Computed values

## LaAu2Ge2 (space group I4/mmm)
revPBE+D3 results
P-wave velocity: 3.80 km/s
transverse sound velocity v_t: 1.96 km/s
T_Debye: 239 K

## InKSe₂ (space group No. 15), using the r2SCAN-rVV10 relaxed structure
DD-r2SCANH with spin-orbit coupling results
calculated minimum direct band gap: 3.16 eV
observed: InKSe2 (C2/c): band gap = 2.71 eV (film, UV/visible spectroscopy)